With r2SCAN+rVV10, we obtain for Zn8Te7S (space group P-42m, #111) a magnetic moment of 0.00 μB/atom.

Calculations on monoclinic Cr3Te4 with r2SCAN yield a bulk modulus of 53 GPa. In the lab, it shows a bulk modulus of 43 GPa (powder, synchrotron XRD in diamond anvil cell to 30 GPa).

With r2SCAN+DMFT at 600 K with U = 8.2 eV, we obtain for Cu5Ba10O17 (space group Immm, #71) (u: 8.2, double counting: following, bands: r2scan, kelvin: 600) a magnetic ions' share of the states at the poorer edge of the gap by DMFT, taken as 0 if there is no gap or a wide band sets it of 0.00 %.

Calculations on Ga2Co3Sb2 (space group Immm, #71) with r2SCAN yield a formation energy of 0.10 eV/atom.

Calculations on the (1 0 0) surface of beta-Ga2Se3 with r2SCAN (remark: may be polar) yield a surface energy of 0.47 J/m2.

With r2SCAN, we obtain for hilgardite-1A (Ca2B5O9Cl·H2O) a shear modulus of 52 GPa and a Young's modulus of 130 GPa.

Calculations on β-MoB (space group Cmcm) with r2SCAN yield a volume of 10.3 Å³/atom. Experiment gives MoB (I41/amd) a volume of 10.23 Å³/atom (diffraction).

Calculations on the (0001) surface of Fe2Mn3Si3 (space group P6_3/mcm, #193) with r2SCAN yield a work function of 4.03 eV.

Calculations on the (0 0 1) surface of IrSr2O5 (space group Pnma, #62) with r2SCAN+rVV10 yield a surface energy of 0.85 J/m2.

With HSE06, we obtain for Ca2Rb3Cl7 (space group I4/mmm, #139) a calculated least direct gap of 6.42 eV.

Calculations on the (3 3 1) surface of Tc2WSc (space group Fm-3m, #225) with r2SCAN yield a work function of 3.94 eV.

Calculations on Rb2SiS3 (space group C2/m, #12) with HSE06 yield a calculated least direct gap of 4.00 eV.

With r2SCAN, we obtain for M'-TaYO4 a shear modulus of 76 GPa and a Young's modulus of 197 GPa. In the lab, TaYO4 (P2/c) shows a Young's modulus of 182 GPa (film, nanoindentation).

Calculations on IrGe (space group Pnma, #62) with PBEsol yield a shear modulus of 65 GPa and a Young's modulus of 174 GPa.

Calculations on SbSiTe3 (space group R-3, #148) with diffusion Monte Carlo on cohesion (with LDA's fixed nodes, against r2SCAN+rVV10) yield a correction by diffusion Monte Carlo to the cohesive energy of -0.16 eV per atom.

Calculations on ScRb3Cl6 (space group Fm-3m, #225) with r2SCAN yield a formation energy of -2.33 eV/atom.